TaSbO5 [I4mm], at 5 GPa
functional: PET-OMat-S (machine-learned potential)
volume: 18.1 Å³/atom

Sr2NCl [R-3m], biaxially strained by -2% in the (0001) plane
functional: CHGNet 0.3.0+D3(BJ) (machine-learned potential)
volume: 22.0 Å³/atom
experiment: unstrained Sr2NCl (R-3m): volume = 22.81 Å³/atom (diffraction)

WSi2O6 [C222]
functional: PET-OMat-S (machine-learned potential)
volume: 16.2 Å³/atom

AuCu3 [R-3m]
functional: PBEsol
volume: 13.1 Å³/atom
experiment: AuCu3 (Pm-3m): volume = 13.08 Å³/atom (diffraction)

ordered Sn0.25Ge0.25Si0.5O2 [Imm2]
functional: TPSS
volume: 9.4 Å³/atom

Ga4AsBi3 [Amm2]
functional: SevenNet-l3i5 (machine-learned potential)
volume: 31.0 Å³/atom

LuTaO4 [P2/c], -3% biaxial strain in the (001) plane
functional: PBE
volume: 12.0 Å³/atom
experiment: unstrained LuTaO4 (P2/c): volume = 11.92 Å³/atom (diffraction)

SrMn2As2 [P-3m1], non-spin-polarized
functional: LDA
volume: 18.1 Å³/atom

rock-salt AgF [Fm-3m], +0.5% biaxial strain in the (110) plane
functional: AM05
volume: 14.8 Å³/atom
experiment: unstrained AgF (Fm-3m): volume = 14.89 Å³/atom (diffraction)

CuZn2O3 [P3m1]
functional: MACE-MPA-0 (machine-learned potential)
volume: 12.2 Å³/atom

theta-Ni2Si [P63/mmc], at 10 GPa
functional: PBEsol
volume: 10.2 Å³/atom
experiment: Ni2Si (P63/mmc) at ambient pressure: volume = 10.22 Å³/atom (diffraction)

BaPI [Cc]
functional: PET-OMat-S (machine-learned potential)
volume: 37.2 Å³/atom

PbSi4C5 [I-4]
functional: PET-MAD-S 1.6 (machine-learned potential)
volume: 11.7 Å³/atom

Ba3Ti2SnO9 [Cmmm], under uniaxial strain of -1.2% in the [100] direction
functional: SevenNet-0 (machine-learned potential)
volume: 13.6 Å³/atom

ordered NiGe0.5Si0.5 [Pmc2_1]
functional: PET-MAD-S 1.6 (machine-learned potential)
volume: 12.6 Å³/atom

Na4FeB2O6 [Pnnm]
functional: PBE+U
volume: 12.6 Å³/atom

Y6InAlN8 [C2/m]
functional: r2SCAN
volume: 13.6 Å³/atom

CrReO6 [P4mm]
functional: r2SCAN+rVV10
volume: 13.0 Å³/atom

TiMo3 [Pm-3n]
functional: PBEsol
volume: 15.5 Å³/atom

Hf2Pd [I4/mmm]
functional: PBEsol
volume: 18.7 Å³/atom
experiment: volume = 19.48 Å³/atom (diffraction)

Ta [Im-3m], at 12 GPa
functional: SevenNet-0 (machine-learned potential)
volume: 17.3 Å³/atom
experiment: Ta (Im-3m) at ambient pressure: volume = 18.06 Å³/atom (diffraction)

Ti2WGe6 [C222], biaxially strained by -3% in the (001) plane
functional: PBEsol
volume: 14.4 Å³/atom

ordered BaZr0.5Ti0.5O3 [Pmm2], biaxially strained by -1% in the (001) plane
functional: rigid-ion Morse (force field)
remark: doubtful
volume: 13.7 Å³/atom

Ba2SnPbO6 [P4/mmm]
functional: vdW-DF-cx
volume: 15.3 Å³/atom